First-principles data

Formula & Symmetry & Theory & Result & experiment \\
\hline
C14H10 & No. 4 & r2SCAN+D3(BJ) & largest C–ligand distance in the first coordination shell 1.449 Å & - \\
ZrCu8 intermetallic & No. 139 & SevenNet-l3i5 (machine-learned potential) & bulk elastic modulus 114 GPa & - \\
Ti3Ni4 intermetallic & No. 139 & HSE & volume 13.0 Å3/atom & Ti3Ni4 (R-3): volume = 13.03 Å³/atom (293 K, diffraction) \\
CsPH & No. 1 & GGA-PBEsol & lowest zone-center optical phonon frequency (negative if imaginary) 51.65 cm^-1 & - \\